Calculated properties

ScMnNi4In2 (R-3m) (-1.5% biaxial strain in the (0001) plane) was studied in DFT-PBE, where its volume equals 14 Å³/atom. Within PET-OMat-S (machine-learned potential), Sn2V (P6422) (uniaxial [0001] strain of +3.6%) is found to have a volume of 20 Å³/atom. Experiment gives unstrained Sn2V (Fddd) a volume of 20.24 Å³/atom (diffraction). AgAuNb2Sc2 (P-1) (P-1 configuration) was studied in PET-OMat-S (machine-learned potential), where its volume equals 20 Å³/atom. AlCu (R-3m) was studied in MACE-MPA-0 (machine-learned potential), where its volume equals 14 Å³/atom. When AlCu (C2/m) is measured, the volume is 14.03 Å³/atom (diffraction). NiCoFe (P3m1) (uniaxial [0001] strain of +1.5%) was studied in DFT-PBEsol, where its volume equals 11 Å³/atom. cubic perovskite SnCaO3 (Pm-3m) (external pressure of 4 GPa) was studied in SCAN, where its volume equals 13 Å³/atom. As measured, SnCaO3 (Pm-3m) at ambient pressure has a volume of 10.97 Å³/atom (diffraction). Ga3In2P5 (R3m) (external pressure of 2 GPa) was studied in GFN1-xTB (tight binding), where its volume equals 23 Å³/atom. Mo2SrBaO6 (P4/mmm) was studied in DFT-PBEsol, where its volume equals 13 Å³/atom.